Computed values

Q: What does DFT-PBEsol give for CaCr4S8 in R-3m (spins ferromagnetic)?
A: The lattice parameter a is 6.748 Å, the lattice constant c is 19.55 Å, the calculated density is 3.260 g cm⁻³ and the mean NN distance is 2.371 Å.

Q: What does DFT-PBEsol give for TaAlO₄ in Pbcn, #60 (uniaxial ε_[010] = +2%, ε_⊥ = 0) (remark: doubtful)?
A: The orientationally averaged effective hole mass (harmonic average) is 1.462 m_0.

Task: estimate the PET-OMat-S (machine-learned potential) result for NiPtCo₂ in Pmmm, #47.
Answer: ΔH_f -0.05 eV per atom

Task: estimate the DFT (LDA) result for In₂Lu₃N₅ in C2/m, #12 (remark: doubtful).
Answer: ΔH_f -1.39 eV per atom

Task: estimate the LAK result for PtLi₈O₆ in R3̄, #148 (at p = 2.5 GPa).
Answer: electron effective mass m* 3.12 m_0

Q: What does DFT-PBE give for YH₂Cl in P6/mmm, #191 (remark: without LO-TO splitting)?
A: The highest optical phonon frequency at Γ is 1292 cm-1.

Q: What does DFT (LDA) give for ZrPbO₃ in Amm2, #38 (+0.8% biaxial strain parallel to (010))?
A: The electron effective mass m* is 0.33 m_0.

Q: What does vdW-DF2 give for MnAs in P63/mmc (remark: doubtful)?
A: The volume is 18.7 Å³ per atom.
In the lab, MnAs (Pnma) shows a volume of 16.73 Å³/atom (diffraction).

Task: estimate the SCAN result for a sheet of C (-1.6% biaxial strain in its plane) (remark: doubtful).
Answer: vacuum work function 4.08 eV

Task: estimate the Tersoff (force field) result for SiGe in R3m, #160 (+1.6% biaxial strain parallel to (0001)).
Answer: volume 21.8 Å³ per atom

Q: What does DFT-PBEsol give for Zn₃MgO₄ in R3m, #160 (+3% [11̄00] uniaxial strain)?
A: The volume is 11.9 Å³ per atom.

Task: estimate the DFT-r2SCAN result for Nb₂CaSrO₆ in P4/mmm, #123.
Answer: density of states N(E) averaged over approximately E_F ± 0.2 eV 0.236 states/eV per atom